{"compound": "Ga₃AlN₄", "space_group": "Pm, no. 6", "system": "-2.25% biaxial strain in the (001) plane, other dimensions held", "method": "PBE+D3(BJ)", "directionally averaged hole effective mass (harmonic mean) [m0]": 0.557}
{"compound": "Ir₇Ni", "space_group": "C2/m, no. 12", "method": "GFN1-xTB (tight binding)", "average volume per atom [A^3/atom]": 14.9}
{"compound": "Re₂Al", "space_group": "I4/mmm, no. 139", "method": "PBEsol", "remark": "without LO-TO splitting", "highest-frequency Γ mode without LO–TO splitting [cm-1]": 349}
{"compound": "hexagonal CdSe", "system": "+1% uniaxial strain along [0001]", "method": "LDA", "average volume per atom [A^3/atom]": 27.1, "measured": "unstrained CdSe (P63mc): volume 28.05 Å³/atom (diffraction)"}
{"compound": "Cd₂AsCl", "space_group": "P3m1, no. 156", "method": "PBE", "E_f [eV per atom]": -0.40}
{"compound": "SrLuCuS₃", "space_group": "Cmcm, no. 63", "method": "r²SCAN", "calculated band gap E_g [eV]": 1.57}
{"compound": "CoCu₂Al", "space_group": "R3m, no. 160", "method": "EAM (force field)", "Hill shear modulus [GPa]": 28.86, "modulus of elasticity (Hill average) [GPa]": 78.00, "elastic constant C11 [GPa]": 135.9, "elastic constant C12 [GPa]": 65.34, "elastic constant C13 [GPa]": 54.03, "elastic constant C33 [GPa]": 171.4}
{"compound": "KTaO₃", "space_group": "Pm3̄m, no. 221", "system": "-4.5% uniaxial strain along [111]", "method": "rVV10", "remark": "doubtful: the result may have an error that comes from the set-up or the analysis", "m_e* [m0]": 0.41, "measured": "KTaO3 (Pm-3m): electron mass 0.5 m_e (density-of-states, degenerate n-type, Schottky barrier tunnelling)"}
{"compound": "BaSrNb2O6", "space_group": "Fm-3m", "method": "r²SCAN", "compression modulus [GPa]": 187}
{"compound": "CaSnZnO₃", "space_group": "P4mm, no. 99", "system": "at 1 GPa", "method": "rev-vdW-DF2", "average volume per atom [A^3/atom]": 15.2}
{"compound": "ZnGeN2", "space_group": "P3m1", "method": "PBE", "average volume per atom [A^3/atom]": 12.0, "measured": "ZnGeN2 (Pna21): volume 11.40 Å³/atom (diffraction)"}
{"compound": "CrMoN₂", "space_group": "P3̄m1, no. 164", "method": "revPBE", "remark": "without LO-TO splitting", "highest-frequency Γ mode without LO–TO splitting [cm-1]": 619}
{"compound": "thortveitite-type Mn2P2O7", "space_group": "C2/m", "system": "-0.5% biaxial strain in the (100) plane", "method": "PBE", "maximum atom-resolved spin moment [μ_B]": 4.507}
{"compound": "ScInN₂", "space_group": "P3m1, no. 156", "system": "-1% biaxial strain in the (0001) plane", "method": "HSEsol", "calculated band gap E_g [eV]": 2.44}
{"compound": "InAlPAs", "space_group": "P3m1, no. 156", "method": "LDA", "average volume per atom [A^3/atom]": 23.4}
{"compound": "ScAlN2", "space_group": "R-3m", "method": "PBE", "remark": "doubtful: it includes the strain energy of another functional's geometry", "E_f [eV per atom]": -1.48}
{"compound": "Cd3Ni3B4O12", "space_group": "R3", "method": "PBE+U", "average volume per atom [A^3/atom]": 12.0}
{"compound": "HfZr₄N₅", "space_group": "Immm, no. 71", "method": "vdW-DF-cx", "density of states N(E) averaged over approximately E_F ± 0.2 eV [states/eV per atom]": 0.313}
{"compound": "InGaAl2O6", "space_group": "Cm", "system": "+0.5% biaxial strain in the (001) plane", "method": "LDA", "average volume per atom [A^3/atom]": 10.2}
{"compound": "Mo2Ti2S7Se", "space_group": "P3m1", "method": "optB88-vdW", "density of states N(E) averaged over approximately E_F ± 0.4 eV [states/eV per atom]": 0.260}
{"compound": "TiCrI₆", "space_group": "R3, no. 146", "method": "LDA", "maximum atom-resolved spin moment [μ_B]": 3.319}
{"compound": "LaGdO₂Se", "space_group": "P3m1, no. 156", "system": "on the lattice of LaGdO2S", "method": "PBE", "average nearest-neighbor distance [angstrom]": 2.448, "average Se-site bond length (12 nearest neighbors) [angstrom]": 3.218}
{"compound": "MgZnSe₂", "space_group": "Fd3̄m, no. 227", "method": "GLLB-SC", "m_e* [m0]": 0.25}
{"compound": "spinel MgGa₂O₄", "method": "PBEsol+D3(BJ)", "average high-frequency dielectric constant": 3.711, "directionally averaged long-wavelength refractive index": 1.926, "optical birefringence (extraordinary minus ordinary)": 0.000, "measured": "refractive index 2 (spinel, single crystal, at 300 nm, ellipsometry)"}